We ran PBE+D3(BJ) on a neutral As vacancy (next to 3 Ga and 1 In) in InGa3As4 (space group Amm2) (32-atom cell, from the pure elements) (remark: doubtful: it includes the strain energy of another functional's geometry) and found that its defect formation energy is 2.3 eV.

We ran revPBE on Ga3AsSb2(11-20) (space group P3m1) (film 6.4 angstroms in thickness) and found that its conduction band minimum below the vacuum level is 4.3 eV.

When D019 Zr3Al(0001) (film 7.5 angstroms in thickness) is calculated with WC (remark: doubtful: it includes the strain energy of another functional's geometry), the E_surf is 1.9 J/m2.

We ran AM05 on Bi on the Pb site (site 3 of 3) in Pb6SeTe5 (space group P-3m1) (on 1 of 18 sublattice sites) and found that its calculated largest energy gap near the Fermi level is 0.632 eV and its calculated energy gap between occupied and unoccupied states is 0.000 eV.

We ran PET-OMat-S (machine-learned potential) on Fe2Ni(100) (space group C2/m) (film 12.3 angstroms in thickness) and found that its E_surf is 2.1 J/m2.

When a neutral N monovacancy (site 1 of 4) in ZrTi2N3 (space group P2/m) (24-atom supercell, referenced to the pure elements) is calculated with LDA (remark: doubtful: it includes the strain energy of another functional's geometry), the defect formation energy is 3.7 eV.

When MoWO6 (space group P4mm) is calculated with PBE (remark: doubtful: the cell and its end members may not have kept one structure), the ΔE_mix vs. P4/nmm WO3 and P4/nmm MoO3 is 4.364 meV/atom.

When Ta3As2P(010) (space group Imm2) (film 15.2 angstroms in thickness) is calculated with PBEsol, the electronic density of states near the Fermi level (within about 0.2 eV) is 0.349 states/eV per atom.

We ran PBE on PtHg2GaPb2(11-20) (space group R-3m) (film 9.5 angstroms in thickness) and found that its E_surf is 0.4 J/m2.

We ran PBE0@PBE on a (110)-oriented film of AlAs (thickness ~12 Å, P replacing the outermost As atoms) and found that its conduction band minimum below the vacuum level is 3.8 eV.

We ran rev-vdW-DF2 on a 2D form of gray As (1L) and found that its average nearest-neighbor distance is 2.505 Å, its thickness t measured between outermost atomic centres is 1.406 Å and its unit-cell edge length a is 3.590 Å.

When Fe (space group I4/mmm) is calculated with PBE, the unit-cell edge length a is 2.418 Å and the cell length c is 3.684 Å.

When CsTlI2 (space group P-3m1) is calculated with PBE, the unit-cell edge length a is 5.176 Å, the cell length c is 9.007 Å, the mass per unit volume is 4.696 g/cm^3, the average nearest-neighbor distance is 3.681 Å and the closest atom–atom distance is 3.616 Å.

When NbSTe (space group R3m) is calculated with PBE+D3(BJ), the unit-cell edge length a is 3.456 Å, the cell length c is 19.17 Å, the mass per unit volume is 6.345 g/cm^3, the average nearest-neighbor distance is 2.576 Å and the average interlayer distance d is 6.391 Å.

When Mg3ZnO4 (space group P-6m2) is calculated with LDA, the calculated largest energy gap near the Fermi level is 2.312 eV and the calculated energy gap between occupied and unoccupied states is 2.312 eV.

When a (110)-oriented film of NaBi (approx. thickness: 7 Å, orientation: {100} (parent cubic basis), substitution: Li for outermost Na) is calculated with PBE, the electron work function is 4.2 eV.

When Al on the Ge site (site 2 of 2) in a sheet of GeAsSe (on 1 of 8 sublattice sites) is calculated with HSE03, the calculated largest energy gap near the Fermi level is 2.191 eV, the calculated energy gap between occupied and unoccupied states is 0.107 eV, the M_tot per cell is 1 Bohr magnetons and the largest local magnetic moment (spin contribution) is 0.077 Bohr magnetons.

When face-centered cubic Ir(110) (film 12.2 angstroms in thickness) is calculated with r²SCAN, the electronic density of states near the Fermi level (within about 0.2 eV) is 1.238 states/eV per atom.

When In4AlGaP6 (space group P1) is calculated with r²SCAN (remark: doubtful: it includes the strain energy of another functional's geometry), the ΔE_mix vs. Cm In2GaP3 and Cm In2AlP3 is 0.454 meV/atom.

When Bi2Te2S (space group R-3m) is calculated with PET-OMAD-S+D3(BJ) (machine-learned potential), the lowest zone-centre optic mode frequency (negative when imaginary) is 43.10 cm-1.

We ran PBEsol on a neutral Bi monovacancy (site 2 of 2) in Bi2FeAlO6 (space group R3) (40-atom supercell, referenced to the pure elements) (remark: not the ground state) and found that its defect formation energy is 3.3 eV.

Measurements on TiC (Fm-3m) find a shear modulus of 193.1 GPa, a Young's modulus of 460 GPa (cubic), a C11 of 512 GPa (single crystal), a C12 of 113 GPa (cubic, single crystal, 298 K) and a C44 of 175 GPa. When rock-salt TiC is calculated with LDA, the electronic density of states near the Fermi level (within about 0.4 eV) is 0.155 states/eV per atom, the G_Hill is 203.0 GPa, the polycrystalline Young's modulus (Hill) is 494.2 GPa, the c11 is 598.2 GPa, the c12 is 137.6 GPa and the c44 is 186.7 GPa.

Experimentally, VO2 (P21/c) has a work function of 4.81 eV. When the (001) surface of rutile VO2 (space group P42/mnm) (4.2 Å film) is calculated with PBEsol, the electron work function is 4.8 eV.

We ran PET-MAD-S 1.6 (machine-learned potential) on W4SnMo3S16 (space group P-6m2) (remark: doubtful: it includes the strain energy of another functional's geometry) and found that its ΔE_mix vs. P-6m2 WMoS4 and P-6m2 WSnS4 is 60.23 meV/atom.

We ran PBEsol on Ga3Al2P2As3 (space group Cm) and found that its unit-cell edge length a is 6.826 Å, its lattice parameter b is 3.958 Å, its cell length c is 16.25 Å, its mass per unit volume is 4.201 g/cm^3, its average nearest-neighbor distance is 2.400 Å and its mean Ga–neighbor distance (4 nearest neighbors) is 2.420 Å.

When a neutral Sb monovacancy in In2AlAs2Sb (space group Imm2) (30-atom supercell, referenced to the pure elements) is calculated with PBE, the defect formation energy is 2.3 eV.

Experimentally, WSSe (P3m1) has an optical gap of 1.89 eV (film, 1 layer, 4 K, reflectance contrast and photoluminescence). When WSSe (space group P-6m2) is calculated with HSE06 (remark: doubtful: the step to a band edge, which was taken from another method's bands, may not hold here), the calculated largest energy gap near the Fermi level is 1.443 eV and the calculated energy gap between occupied and unoccupied states is 1.443 eV.

We ran r2SCAN+rVV10 on ZrCuSiAs (space group P4/nmm) and found that its electronic density of states near the Fermi level (within about 0.4 eV) is 0.168 states/eV per atom.

We ran LDA+U on ScIn2Cu3O6 (space group C2/m) and found that its electron effective mass m* is 0.47 m_0.

We ran r²SCAN on InAlZnO4 (space group R3m) and found that its atomic volume is 11 Å³ per atom.

We ran PBEsol on Al on the Ga site in InGaO3 (space group R32) (on 1 of 8 sublattice sites) and found that its unit-cell edge length a is 5.271 Å, its cell length c is 13.88 Å, its average distance from the dopant site to its 6 nearest neighbors is 1.962 Å and its atomic volume change ΔΩ/Ω_0 is -0.709 %.

When Si on the In site (site 2 of 3) in In3Al2AsSb4 (space group Cm) (on 1 of 9 sublattice sites) is calculated with MACE-MPA-0 (machine-learned potential), the substitution energy is 0.9 eV.